Simulation summary

Cu1 Ni2 Sn1 [Ama2], (001)-plane biaxial strain: +0.5% | PBE | mean atomic volume 14 Å³ per atom [experimental value: unstrained Cu1 Ni2 Sn1 (Fm-3m): volume = 13.05 Å³/atom (diffraction)]
In1 La4 Si4 Sn1 [P4/m], at 6 GPa | PET-OMAD-S (machine-learned potential) | mean atomic volume 22 Å³ per atom
Al2 Ni1 [P-3m1] | PBE | mean atomic volume 14 Å³ per atom
PbTe (lead(II) telluride) [Cmcm] | WC | mean atomic volume 34 Å³ per atom [experimental value: PbTe (Fm-3m): volume = 33.36 Å³/atom (120 K, diffraction)]